First-principles data

InAuS2 [P42/m] | DFT (LDA) (remark: doubtful: it relaxed to a cell whose proportions differ from the given one's by over 8%) | volume: 25.7 Å³/atom
Al2GaIn3As6 [C222] | SevenNet-l3i5 (machine-learned potential) | volume: 26.6 Å³/atom
Bi5SbS4Te5 [P3m1], +1% (0001) biaxial strain | PET-OMat-S+D3(BJ) (machine-learned potential) | volume: 29.9 Å³/atom
Nb2La2CaO9 [I4/mmm] | DFT-r2SCAN | volume: 13.8 Å³/atom
anosovite-type tantalum(V) nitride, [100] axis strained uniaxially by -3% | DFT-r2SCAN | volume: 12.7 Å³/atom; vs measured: unstrained Ta3N5 (Cmcm): volume = 12.82 Å³/atom (diffraction)
BaSrGeAs2 [P21], -0.75% biaxial strain in the (001) plane | DFT-PBEsol | volume: 28.4 Å³/atom
cobalt digermanide [Cmce], +1.5% (100) biaxial strain | DFT-PBEsol | volume: 14.3 Å³/atom
GeSb4Se7 [P-3m1], 8 GPa | r²SCAN+rVV10 | volume: 23.0 Å³/atom
Co4Sc3LaGe2Si2 [I4mm], -2% (001) biaxial strain | DFT-r2SCAN | volume: 16.7 Å³/atom
Bi3Mg4Cs [P4/mmm] | DFT-r2SCAN | volume: 33.8 Å³/atom
GaRu3 [Pm-3m] | DFT (LDA) | volume: 13.3 Å³/atom
zinc(II) selenide [R3m] | Stillinger-Weber (force field) | volume: 22.8 Å³/atom; vs measured: ZnSe (F-43m): volume = 22.76 Å³/atom (diffraction)